We ran r2SCAN on tetragonal Sm3Bi5 in #139 and found that its ΔHf is -0.78 eV per atom.

When orthorhombic BaMnO4 in #62 is calculated with r2SCAN, the ΔHf is -2.21 eV per atom. In experiments on it, the formation enthalpy is -1225.9 kJ/mol (single crystal, 298 K).

We ran HSEsol on tetragonal TlCu2S2 in #139 and found that its ΔHf is -0.30 eV per atom.

When rhombohedral MnBO3 in #148 is calculated with r²SCAN+rVV10, the ΔHf is -2.36 eV per atom.

When monoclinic Cs2Li5Zn2Cl11 in #5 is calculated with r2SCAN, the ΔHf is -1.88 eV per atom.

When monoclinic CuB2C8N8 in #12 is calculated with r²SCAN+rVV10, the ΔHf is 0.32 eV per atom.

When rhombohedral Mn2TiRuO6 in #146 is calculated with r²SCAN+U, the ΔHf is -2.14 eV per atom.

When Bi2Si2O7 in P-1 (no spin) is calculated with r2SCAN, the ΔHf is -2.27 eV per atom.

We ran r²SCAN+rVV10 on Rb2KTlTe4 in P-6m2 and found that its ΔHf is -0.80 eV per atom.

We ran PBE on TiS2 in Pbcn and found that its ΔHf is -1.20 eV per atom. Experiment gives TiS2 (P-3m1) a formation enthalpy of -426.9 kJ/mol (powder, combustion calorimetry).

We ran PBE on EuPt2In in P63/mmc and found that its ΔHf is -0.77 eV per atom.

When CsCl-type PdBe is calculated with r2SCAN, the ΔHf is -0.58 eV per atom.

We ran r2SCAN on tetragonal CaPd2AuGe in #129 and found that its ΔHf is -0.66 eV per atom.

We ran r²SCAN+rVV10 on orthorhombic Mn2TlAsTe in #40 and found that its ΔHf is -0.13 eV per atom.

When cubic NiSb3 in #204 is calculated with r²SCAN+rVV10, the ΔHf is -0.13 eV per atom.

We ran PBE on trigonal RbCu3S2 in #164 and found that its ΔHf is -0.54 eV per atom.